DFT results

cubic strontium titanate, (111) plane strained biaxially by +2%, remaining dimensions unchanged
functional: DFT-HSE06
calculated direct band gap: 3.346 eV
measured: unstrained SrTiO3 (cubic perovskite, Pm-3m): smallest direct gap 3.77 eV (single crystal, 300 K, spectroscopic ellipsometry)

2H-WSe2 (space group P63/mmc)
functional: DFT (LDA)
calculated direct band gap: 1.547 eV
measured: smallest direct gap 1.69 eV (as the energy of the A exciton, extrapolated to 0 K, by reflectance contrast spectroscopy, on a flake 20 nm thick)

AlB2N3 (space group No. 8), under 6 GPa
functional: GW (G0W0 from PBE)
calculated direct band gap: 4.873 eV

zinc blende cadmium selenide
functional: PBE0
calculated direct band gap: 1.921 eV
measured: band gap 1.7 eV (zincblende, 300 K)

GeSi3 (space group No. 160)
functional: GW (G0W0 from PBE)
calculated direct band gap: 1.672 eV

lithium bismuthate (space group No. 167), under 7.5 GPa
functional: optB86b-vdW
calculated direct band gap: 1.094 eV
measured: LiBiO3 (Pccn) at ambient pressure: optical gap 1.8 eV (diffuse reflectance)

stannite-type copper zinc germanium selenide
functional: DFT-HSE06
calculated direct band gap: 0.788 eV
measured: Cu2ZnGeSe4 (I-4): band gap 1.38 eV (powder, diffuse reflectance)

Sc2Ge2Te5 (space group P-3m1)
functional: GLLB-SC
calculated direct band gap: 1.279 eV

Ge3Si (space group P3m1)
functional: DFT-HSE06
calculated direct band gap: 0.558 eV

MgZnSe2 (space group No. 166), -1% uniaxial strain parallel to [0001]
functional: HSE06@PBE
calculated direct band gap: 1.424 eV

Ga2BAs3 (space group No. 156), under biaxial strain of +2% in the (0001) plane
functional: DFT-HSE06
calculated direct band gap: 0.432 eV

Pb2ZrHfO6 (space group R3m), +0.8% uniaxial strain along [0001]
functional: DFT (LDA)
calculated direct band gap: 2.861 eV